Simulation summary

- cubic CdS (F-43m, cubic): Stillinger-Weber (force field) volume per atom 25 Å³/atom; vs measured: volume = 24.81 Å³/atom (diffraction)
- ordered Mg0.5Hg0.5Te (Pmn21, orthorhombic): PET-MAD-S 1.6 (machine-learned potential) volume per atom 35 Å³/atom
- CsBaIrH6 (F-43m, cubic): PET-OMat-S+D3(BJ) (machine-learned potential) volume per atom 16 Å³/atom
- Al5P2AsBi2 (C2, monoclinic): PBEsol volume per atom 25 Å³/atom
- fcc Sn: PBEsol volume per atom 26 Å³/atom; vs measured: Sn (I41/amd): volume = 27.05 Å³/atom (diffraction)
- PtPdAgMg (Pmmm, orthorhombic): r2SCAN volume per atom 16 Å³/atom
- HfSeH2 (R3m, rhombohedral): r2SCAN volume per atom 12 Å³/atom
- TaAuCuZn (F-43m, cubic): HSE06 volume per atom 15 Å³/atom
- ordered GeTe0.5SSe0.5 (Cm, monoclinic): LDA volume per atom 27 Å³/atom
- Hg2Zn3SSe4 (R3m), +1.2% biaxial strain in the (11-20) plane: PBEsol volume per atom 24 Å³/atom
- CaHg3F8 (Pm-3m): PBEsol volume per atom 14 Å³/atom
- LaZnAl (Imm2, orthorhombic), -1% biaxial strain in the (001) plane: r2SCAN volume per atom 23 Å³/atom
- MgRuIrGe (F-43m): r2SCAN volume per atom 14 Å³/atom
- Co2C (Pnnm, orthorhombic), -1.5% biaxial strain in the (001) plane: MS-B86bl volume per atom 9 Å³/atom; vs measured: unstrained Co2C (Pnnm): volume = 9.38 Å³/atom (diffraction)
- Ta2AlC MAX phase, -1% biaxial strain in the (11-20) plane: PET-MAD-S 1.6 (machine-learned potential) volume per atom 14 Å³/atom
- Ag3In2Ge (P6/mmm): OFR2 volume per atom 22 Å³/atom
- V4CrNi (P4/mmm, tetragonal): HSEsol volume per atom 12 Å³/atom
- CaAl2S4 (Cccm, orthorhombic): LDA volume per atom 21 Å³/atom
- TiIr2In (I4/mmm, tetragonal): PET-OMAD-S (machine-learned potential) volume per atom 15 Å³/atom
- In6P4SbAs (Cm): SevenNet-0 (machine-learned potential) volume per atom 28 Å³/atom
- Ir3Ga (P4/mmm): SevenNet-l3i5 (machine-learned potential) volume per atom 15 Å³/atom
- PtS2 (P63mc, hexagonal), +0.8% biaxial strain in the (0001) plane: r2SCAN+D3(BJ) volume per atom 19 Å³/atom; vs measured: unstrained PtS2 (P-3m1): volume = 18.26 Å³/atom (diffraction)
- Pt (Fm-3m), +1% uniaxial strain along [001]: LDA volume per atom 15 Å³/atom; vs measured: unstrained Pt (Fm-3m): volume = 15.08 Å³/atom (diffraction)
- In2Al2NSb3 (P3m1): SCAN+rVV10 volume per atom 27 Å³/atom
- ordered Hf0.5Zr0.25Ti0.25O2 (Cmm2, orthorhombic), +2.4% biaxial strain in the (001) plane: HSEsol volume per atom 12 Å³/atom
- In2Au3Sb5 (R3m, rhombohedral): PET-MAD-S 1.6 (machine-learned potential) volume per atom 31 Å³/atom
- MgTaF6 (Fm-3m): PET-OMat-S (machine-learned potential) volume per atom 16 Å³/atom
- K2HgPbO4 (P2/m, monoclinic): r2SCAN volume per atom 16 Å³/atom
- CsKS2 (Imm2): PBEsol volume per atom 37 Å³/atom
- Hf4Al2SiGe3 (Cm): PBEsol volume per atom 17 Å³/atom
- RaSrPd2O6 (P3m1, trigonal): PET-MAD-S 1.6 (machine-learned potential) volume per atom 15 Å³/atom
- Rh2Ga2Sn (P-3m1, trigonal): r2SCAN volume per atom 17 Å³/atom